Simulation summary

1. CsSnBrI₂ perovskite [P4/mmm]: PBEsol (remark: doubtful: the gap is so narrow that the bands may be crossed or inverted) calculated band gap 0.06 eV [lab value: CsSnBrI2 (phase not stated): optical gap 1.37 eV (Tauc plot)]
2. PbVO₃ [P4mm], FM ordering: PBE density of states within about 0.4 eV of the Fermi level 0.273 states/eV per atom, spin polarisation near the Fermi level 98.06 %, largest spin moment on one atom 1.107 μB
3. Pd₂NiSn [Pmmn]: TPSS density of states within about 0.2 eV of the Fermi level 0.491 states/eV per atom
4. spinel MnRh₂O₄, +2.4% biaxial strain parallel to (001): CHGNet 0.3.0 (machine-learned potential) energy relative to the unstrained cell 2.027 meV/atom, mean in-plane stress, positive in tension 1.342 GPa
5. Co₂PdSi₆ [Immm]: MACE-MPA-0 (machine-learned potential) energy of formation -0.39 eV per atom
6. zincblende CdSe [F4̄3m], under uniaxial strain of +3% in the [001] direction: PBE calculated band gap 0.43 eV [lab value: unstrained CdSe (zincblende, F-43m): band gap 1.7 eV (300 K)]
7. SrCaGaTaO₆ [I4̄]: r2SCAN volume 12.0 Å³ per atom
8. Ga₅NP₃As [Imm2]: r2SCAN calculated band gap 0.87 eV
9. Rb2TaNbO6 [Fm-3m], on the lattice of K2TaNbO6: GW (G₀W₀@PBE) calculated smallest direct gap 2.681 eV
10. LiTlF₄ [R3̄m]: PBE lowest optical phonon at the zone centre (negative if imaginary) -141.7 cm⁻¹
11. Cd4HgSe5 [P3m1], P3m1 order with 20% unlike pairs: MACE-MPA-0+D3(BJ) (machine-learned potential) volume 29.1 Å³ per atom
12. HInO₂ [Pmn2₁], -2.4% biaxial strain parallel to (001): PBE energy relative to the unstrained cell 8.710 meV/atom, mean in-plane stress, positive in tension -5.476 GPa
13. Al₂B₂N₃P [P6̄m2]: rev-vdW-DF2 energy of formation 0.88 eV per atom
14. demicheleite-(I) (BiSI) [Pnma], -1.5% uniaxial strain along [100]: r2SCAN+D3(BJ) calculated band gap 2.09 eV [lab value: unstrained BiSI (Pnma): optical gap 1.64 eV (optical absorption)]
15. ordered InSe₀.₅S₀.₅ [P6̄m2]: PBE+D3(BJ) hole mass (harmonic mean over directions) 0.167 m_e, shear modulus (Hill average) 16.09 GPa, Young's modulus (Hill average) 40.62 GPa, elastic constant C11 69.32 GPa, elastic constant C12 24.18 GPa
16. Y₂GeO₅ [C2/c]: PBE calculated smallest direct gap 4.313 eV
17. CdCl2-type CoCl2 [R-3m], -1.6% uniaxial strain along [11-20]: rVV10 largest spin moment on one atom 2.502 μB, energy relative to the unstrained cell 0.937 meV/atom, uniaxial stress, positive in tension -0.908 GPa [lab value: unstrained CoCl2 (rhombohedral, R-3m): ordered moment 3.1 μB (for Co, neutron diffraction)]
18. In₆As₅Sb [Cm]: PET-OMat-S (machine-learned potential) bulk modulus 45 GPa
19. KNbCl₆ [F4̄3m]: GW (G₀W₀@PBE) calculated band gap 4.17 eV
20. Li8GeO6 [R-3], -0.8% biaxial strain in the (0001) plane: PBEsol calculated smallest direct gap 4.324 eV
21. Sn₂ZrTiO₆ [Pmm2], under uniaxial strain of +1.5% in the [010] direction: PBEsol energy relative to the unstrained cell 1.261 meV/atom, uniaxial stress, positive in tension 2.088 GPa
22. MnSnTe₃ [R3]: PBEsol calculated band gap 0.00 eV
23. MgZnGa₄O₈ [F4̄3m]: MS2 calculated smallest direct gap 3.124 eV [lab value: Zn0.5Mg0.5Ga2O4 (alloy, spinel, Fd-3m): optical gap 4.75 eV (single crystal, 298 K, direct, from α² extrapolation, optical absorption)]
24. wurtzite BAs [P6₃mc], +2.4% biaxial strain parallel to (0001): PBEsol volume 14.2 Å³ per atom [lab value: unstrained BAs (F-43m): volume 13.63 Å³/atom (diffraction)]